HSE06 run on Ta5Fe [P4/mmm], (110) surface, 6.7 Å film (remark: doubtful: it includes the strain energy of another functional's geometry) finished: surface energy γ = 2.68 J m-2
r2SCAN run on CsHg2GaSe4, film with its surfaces parallel to the (001) planes, approximately 9 Å thick, indexed in the ordered unit cell, with Cd on the outermost Hg sites finished: theoretical minimum direct band gap = 2.077 eV
GAM run on kesterite Cu2ZnGeS4 [I-4] finished: theoretical width of the largest electronic gap close to E_F = 1.067 eV, theoretical ε(lowest unoccupied) − ε(highest occupied) = 1.067 eV [observed: band gap = 2.25 eV (single crystal, spectroscopic ellipsometry at room temperature)]
HSE06 run on monoclinic MgAg3ZnGa [P21/m, no. 11], neutral Ag_Zn, 36-atom simulation cell finished: DOS near E_F (about ±0.4 eV) = 0.224 states/eV per atom
revTPSS run on tetragonal Ca4PdAg [P4/mmm, no. 123] finished: DOS near E_F (about ±0.4 eV) = 0.558 states/eV per atom
r2SCAN run on B19 TiAu finished: theoretical band gap E_g = 0.00 eV
r2SCAN run on monoclinic Sn5SSe4(110) [C2/m, no. 12], t_film = 7.9 Å (remark: doubtful: the cell, or its vacuum, may be too small for this result) finished: surface energy γ = 0.24 J m-2
r2SCAN run on rhombohedral Sc5N4 [R-3m, no. 166] finished: E_f = -1.96 eV/atom